DFT results

compound  symmetry  case  method  remark  result  measured
wolframite-type MgWO4  -  -0.75% [100] uniaxial strain  PET-OMAD-S+D3(BJ) (machine-learned potential)  -  cell volume per atom 11 Å^3/atom  unstrained MgWO4 (P2/c): volume = 10.98 Å³/atom (diffraction)
Hf4FeCu3  Pmmm  -  PET-OMat-S (machine-learned potential)  -  arithmetic mean of the Voigt and Reuss shear moduli 39.64 GPa; E_VRH 108.1 GPa; Poisson's ratio (Voigt–Reuss–Hill average) 0.364; longitudinal wave velocity of the polycrystalline aggregate 3.921 km s⁻¹; transverse acoustic velocity v_T in polycrystalline form 1.813 km s⁻¹; Debye temperature (elastic) 238.7 K  -
RbK2Tl3I6  C2/m  -  hybrid DFT (HSE06)  -  calculated VBM–CBM gap 3.8 eV  -
TiPd2  I4/mmm  at p = 10 GPa  DFT (r2SCAN)  -  a-axis lattice constant 3.195 Å; lattice parameter c 8.544 Å; theoretical density 9.926 g/cm3; average nearest-neighbour interatomic distance 2.632 Å; minimum first-shell distance around Ti 2.632 Å; maximum distance from Ti to its first-shell neighbors 3.195 Å  TiPd2 (MoSi2 type, I4/mmm) at ambient pressure: a = 3.24, c = 8.48 Å
La3Zn2Ga4  C2/m  -  DFT (PBEsol)  -  cell volume per atom 22 Å^3/atom  -
La4AsPTe2  Pmm2  -  r²SCAN+SOC  -  mean density of states in a window of roughly ±0.2 eV centred on E_F 0.362 states/eV per atom  -
C2H4N2Te2  P21/c  -  rVV10  -  cell volume per atom 16 Å^3/atom  -
ZrTi2S3Se3  Cm  -  r²SCAN+D3(BJ)  -  mean bond length between the Ti site and its 6 nearest neighbours 2.491 Å  -
W2NbSe4Te2  P3m1  -  rVV10  -  mean density of states in a window of roughly ±0.2 eV centred on E_F 0.533 states/eV per atom  -
Ni5Cu  P-6m2  (0001) plane strained biaxially by -0.75%  DFT-LDA  -  cell volume per atom 10 Å^3/atom  -
BaMgAu  P-62m  -  DFT (r2SCAN)  doubtful: the cells may differ in a second way, such as a distortion that only some of them made, so their differences needn't come from the stated change  mean density of states in a window of roughly ±0.2 eV centred on E_F 0.731 states/eV per atom  -
WMo2CrC4  Imm2  Imm2-ordered, unlike-pair fraction 67%  DFT (r2SCAN)  -  cell volume per atom 10 Å^3/atom  -
LiNbPt2  P4/mmm  (001) plane strained biaxially by +1%  DFT (r2SCAN)  -  out-of-plane strain normal to (001) -1.252 %  -
C3I3N3  R-3c  -  HSE06+D3(BJ)  -  bulk modulus B 13 GPa  -
Ba2UCdO6  Fm-3m  -  DSH  -  calculated VBM–CBM gap 5.0 eV  -
Sr3TiFe2O9  P4/mmm  -  PET-OMat-S (machine-learned potential)  -  arithmetic mean of the Voigt and Reuss shear moduli 91.40 GPa; E_VRH 224.4 GPa; elastic constant C11 258.0 GPa; elastic constant C12 80.09 GPa; elastic constant C13 78.69 GPa; elastic constant C33 245.6 GPa  -